Computed values

| Formula | Space group | Case | Functional | Remark | Result | experimental value |
|---|---|---|---|---|---|---|
| Cu$_{2}$MoBr$_{6}$ | R-3, No. 148 | +2.4% equibiaxial strain in (0001) | HSEsol | - | total magnetic moment per atom 0.22 Bohr magnetons per atom | - |
| tetragonal perovskite potassium niobium oxide | - | uniaxial ε_[001] = -4.5%, ε$_{⊥}$ = 0 | HSE06 | - | theoretical E$_{g}$ 2.91 eV | - |
| SrNiSi | P4/nmm, No. 129 | +1% equibiaxial strain in (001) | r2SCAN | without LO-TO splitting | highest phonon wavenumber at q = 0 (without LO–TO splitting) 352 cm-1 | - |
| calcium orthostannate | Cmce, No. 64 | - | MACE-MPA-0 (machine-learned potential) | - | V/N 14.0 Å3/atom | Ca2SnO4 (Pbam): volume = 13.02 Å³/atom (diffraction) |